DFT results

According to DFT-r2SCAN, Mo3Te4 (molybdenum telluride) [R-3, rhombohedral] has a ΔE_f of -0.30 eV atom⁻¹. According to BEEF-vdW, Co3Ni2 intermetallic [P-3m1, trigonal] has a density of states within about 0.2 eV of the Fermi energy of 1.120 states/eV per atom, a spin polarisation in the vicinity of the Fermi level of -73.85 % and a max. atomic spin moment m_s of 1.662 μ_B. At the WC+SOC level, B1 CdO (-3% uniaxial strain along [001]) shows a calculated energy band gap of 0.00 eV. When CdO (Fm-3m) is measured, the optical gap is 2.3 eV (undoped). According to SevenNet-l3i5 (machine-learned potential), Co4Pd3Ni3 [P3m1] (+1% uniaxial strain along [11-20]) has a V/N of 12.5 Å^3/atom. At the WC level, cubic CaSiO3 perovskite [Pm-3m] (-2.25% biaxial strain in the (001) plane) shows a hole eff. mass (directional harmonic avg.) of 0.858 m0, an E_strain of 12.68 meV atom⁻¹ and a ⟨σ_∥⟩ (tension positive) of -10.18 GPa. According to r²SCAN+rVV10, VNi2S6 (vanadium nickel sulfide) [C2/m, monoclinic] has a total magnetic moment per atom of 0.12 Bohr magnetons per atom. At the DFT-PBEsol level, Cs2AlGaC4O12 [P-1, triclinic] (+2% uniaxial strain along [100]) shows a 50th-percentile optical transition energy of 11.96 eV, an E_strain of 1.836 meV atom⁻¹ and a uniaxial stress (tension positive) of 2.380 GPa. At the DFT-HSE06 level, Ca2TaO3 (calcium tantalum oxide) [Immm, orthorhombic] (at 12 GPa) shows a density of states within about 0.2 eV of the Fermi energy of 0.237 states/eV per atom. At the DFT-HSE06 level, TiAu3 [Pm-3m] shows a density of states within about 0.2 eV of the Fermi energy of 0.500 states/eV per atom, a spin polarisation in the vicinity of the Fermi level of 26.15 % and a max. atomic spin moment m_s of 1.651 μ_B. At the DFT-PBEsol level, SrCuMnGe2 [F222] (I-4m2 order) shows a cell length a of 5.942 Å, a unit-cell parameter b of 5.946 Å, a c lattice constant of 10.43 Å, a mass per unit volume of 6.330 g/cm^3 and a ⟨d_NN⟩ of 2.618 Å. At the HSE06+D3(BJ) level, CS14 [R-3m, rhombohedral] (at 3 GPa) shows a V/N of 21.2 Å^3/atom. When CS14 (R-3m) at ambient pressure is measured, the volume is 25.30 Å³/atom (diffraction). At the DFT-HSE06 level, Ti2Co intermetallic [I4/mcm, tetragonal] (remark: doubtful: the cell is unstable against strain in DFT) shows an elastic tensor component C11 of 191.7 GPa, an elastic tensor component C12 of 213.4 GPa, an elastic tensor component C13 of 74.13 GPa, an elastic tensor component C33 of 292.9 GPa and an elastic tensor component C44 of 42.41 GPa. According to DFT-PBEsol, Sc4PAsBi2 [Imma, orthorhombic] (C2/m order with 62% unlike pairs) has a ΔE_f of -1.03 eV atom⁻¹. According to DFT-PBEsol, ZrMoWO8 (zirconium molybdenum tungsten oxide) [Cm, monoclinic] (-0.75% uniaxial strain along [010]) has an E_strain of 0.189 meV atom⁻¹ and a uniaxial stress (tension positive) of -0.651 GPa. At the DFT-PBEsol level, SrRu2O6 [P-31m] (+1.5% biaxial strain in the (11-20) plane, other dimensions held) shows an E_strain of 3.490 meV atom⁻¹ and a ⟨σ_∥⟩ (tension positive) of 3.058 GPa. According to DFT-HSE06, V2RhNi8 intermetallic [C2/m, monoclinic] has a calculated energy band gap of 0.00 eV. According to DFT-r2SCAN, cubic BaNbO3 (at 2 GPa) has a VRH Poisson's ratio of 0.273, a longitudinal acoustic velocity (polycrystalline average) of 7.000 km s⁻¹, a v_t (polycrystal) of 3.909 km s⁻¹ and a Θ_D (elastic) of 542.4 K. According to DFT-HSE06, ZnPb4S3Se2 [I4/mmm, tetragonal] has a mass per unit volume of 7.050 g/cm^3, a ⟨d_NN⟩ of 2.624 Å, a cell length a of 4.270 Å, a c lattice constant of 29.67 Å and an average distance from the Zn site to its 2 nearest neighbors of 2.316 Å. At the DFT-r2SCAN level, Pd6FeAl2 intermetallic [Fmmm, orthorhombic] shows a calculated energy band gap of 0.00 eV. At the DFT-HSE06 level, HfSiO4 [Cmmm, orthorhombic] shows a calculated energy band gap of 3.56 eV. Experiment gives HfSiO4 (amorphous) a band gap of 6.0 eV. According to DFT-r2SCAN, RbCuC2 [P42/mmc] has a V/N of 25.0 Å^3/atom. As measured, it has a volume of 25.13 Å³/atom (diffraction). At the DFT-PBEsol level, PbCd3S3Se [R3m, rhombohedral] shows a hole eff. mass (directional harmonic avg.) of 0.400 m0. According to PET-OMat-S (machine-learned potential), Ti3Ni4Ge4 (titanium nickel germanide) [Immm, orthorhombic] (remark: without LO-TO splitting) has a top zone-centre optical mode of 309 cm^-1. At the r²SCAN+rVV10 level, ZrTa2SnSe8 [P2/m] (-2% uniaxial strain along [010]) shows an E_strain of 3.795 meV atom⁻¹ and a uniaxial stress (tension positive) of -2.413 GPa. According to r²SCAN+D3(BJ), SnBr2O3S2 [P3121] has a calculated direct band gap of 1.098 eV. At the DFT-r2SCAN level, AuPd2In2 intermetallic [I4mm, tetragonal] (on the lattice of AuCu2In2) shows a density of states within about 0.2 eV of the Fermi energy of 0.387 states/eV per atom. At the rVV10 level, Hf3Te2 [I4/mmm] (+2.25% uniaxial strain along [100]) shows a V/N of 25.6 Å^3/atom. At the HISS+SOC level, GaAsS4 [I-4] shows an elastic tensor component C33 of 45.91 GPa, an elastic tensor component C44 of 26.22 GPa, a VRH Poisson's ratio of 0.217, a longitudinal acoustic velocity (polycrystalline average) of 3.750 km s⁻¹, a v_t (polycrystal) of 2.254 km s⁻¹ and a Θ_D (elastic) of 257.2 K. According to DFT-HSE06, In4GaSb5 (indium gallium antimonide) [R-3m, rhombohedral] has a V/N of 27.1 Å^3/atom. At the PET-OMat-S+D3(BJ) (machine-learned potential) level, C6H3Cl2NO2 [P21/m, monoclinic] (remark: without LO-TO splitting) shows a top zone-centre optical mode of 3180 cm^-1. At the WC level, Li9NS3 [Pm-3m] shows a calculated direct band gap of 2.382 eV. According to DFT-PBEsol, Bi2InS4I [C2/m, monoclinic] (-3% biaxial strain in the (001) plane) has a conduction-band effective mass of 0.37 m0.